Simulation summary

[GW (G₀W₀@r2SCAN)] S (space group P3221, No. 154), biaxially strained by +1.5% in the (11-20) plane: calculated band gap = 3.95 eV; vs lab value: unstrained S (Fddd): band gap = 2.6 eV (300 K)
[DD-PBE0] Cd2PbSTe2 (space group Imm2, No. 44), under biaxial strain of +1.5% in the (001) plane, other dimensions fixed: calculated band gap = 1.60 eV
[DFT (LDA)] C5H6O2 (space group P21/c, No. 14): calculated band gap = 2.75 eV
[rSCAN] Na2MgIBr3 (space group Immm), at 1.5 GPa: calculated band gap = 3.79 eV
[PBEsol+D3] C4H9NO4Se (space group Pc, No. 7), at 1 gigapascals: calculated band gap = 3.77 eV
[M11] BaB2O4 (space group R3c): calculated band gap = 11.69 eV; vs lab value: band gap = 6.24 eV (β, single crystal, 298 K, indirect, optical absorption edge)
[DFT (PBEsol)] PdZn2 (space group C2/m), on the lattice of PdAu2: calculated band gap = 0.00 eV
[PBEsol+D3(BJ)] C18H4Cl4As4S4 (space group P-1, No. 2), at 2 gigapascals: calculated band gap = 0.71 eV
[hybrid DFT (HSE06)] Ca2GeS4 (space group P21/m), -2.4% uniaxial strain along [001]: calculated band gap = 3.29 eV
[HSEsol] Zr2TiV6Mn3 (space group Immm): calculated band gap = 0.00 eV
[GW (G₀W₀@HSE06)] calcium silver sulfide (CaAg2S2) (space group P-3m1, No. 164): calculated band gap = 2.11 eV
[PBE0@PBE] Cd5SeTe4 (space group I-4), +2.25% shear strain between [110] and [001]: calculated band gap = 1.89 eV; vs lab value: unstrained Cd5SeTe4 (alloy, F-43m): band gap = 1.43 eV (photoluminescence)
[DFT (r2SCAN)] barium lead selenide (BaPb4Se5) (space group Immm, No. 71): calculated band gap = 1.34 eV
[r2SCAN+D3(BJ)] SeSn2TaTe7V (space group Pm, No. 6): calculated band gap = 0.00 eV
[RS-DDH] Nb3TeBr7 (space group P3m1): calculated band gap = 1.55 eV
[optB88-vdW] BiSb3As4Te4 (space group Cm), on the lattice of BiSb3As4Se4: calculated band gap = 0.00 eV